With DFT-LDA, we obtain for a 2D sheet of SSeW (P-3m1) (layer number N = 1) (remark: doubtful) an ionization potential of 6.03 eV.
Calculations on InAlP2 (Pmn21) with DFT (PBEsol) yield a volume of 22.7 Å³/atom.
With DFT (PBEsol), we obtain for a neutral oxygen vacancy defect (5-fold site) in orthorhombic LaO3Sc (40-atom cell, μi = μi(pure element)) a formation energy of 6.54 eV.
Calculations on Al6As4SbP (Cm) with DFT (PBE) yield a formation energy of -0.44 eV/atom.
Calculations on a substitutional silicon impurity at the gallium site (site 1 of 2) in As3Ga2In (P2_1) (1-in-8 replacement) with PBE+D3 (remark: doubtful: it includes the strain energy of another functional's geometry) yield a substitution energy of 1.08 eV.
With DFT (PBEsol), we obtain for NaCl-type CeS a volume of 21.9 Å³/atom. As measured, CeS (Fm-3m) has a volume of 24.11 Å³/atom (diffraction).
Calculations on the Al2O3 (11-20) surface (R-3) (thickness t = 9.7 Å) with DFT (PBE) yield a theoretical band gap of 3.68 eV. Measurements on bulk Al2O3 (α, R-3c) find a band gap of 8.7 eV (single crystal).
With HSE06@PBE, we obtain for a sheet of alpha-SnSe (Pnma) (4 layers) an ionization potential of 4.61 eV. Experimentally, SnSe (orthorhombic (GeS-type, Pnma)) has an ionisation energy of 4.92 eV ((100) face, XPS secondary cut-off).
Calculations on the PbSe2Sn (11-20) surface (R-3m) (thickness t = 4.3 Å) with DFT (PBE) yield a surface energy of 0.15 J/m2.
With LAK, we obtain for rock-salt CTa a volume of 11.3 Å³/atom. Experimentally, it has a volume of 11.04 Å³/atom (diffraction).
Calculations on the Te4TiZn (100) surface (P2/m) (thickness t = 17.7 Å) with DFT-LDA yield a density of states within about 0.2 eV of the Fermi level of 0.522 states/eV per atom.
With r²SCAN+rVV10, we obtain for a 2D sheet of CrSiTe3 (R-3) (2-layer-thick film) a magnetic moment of 0.60 μB/atom.
With DFT (PBE), we obtain for a (110)-cut slab of Br6Cs2Pt (slab thickness of about 8 Å, surface indexed in the ordered cell) an ionization potential of 6.36 eV.
Calculations on a 2D sheet of α-GeSe (2-layer-thick film) with rev-vdW-DF2 (remark: doubtful) yield a hole mass (harmonic mean over directions) of 0.214 m_e.
Calculations on a (10-10)-cut slab of BiIn2Te3 (parent-cubic {211} orientation, with a thickness of about 8 Å) with DFT (PBEsol) yield a work function of 4.18 eV.
With PBE+D3(BJ), we obtain for InGaSe2 (P3m1) a volume of 26.8 Å³/atom.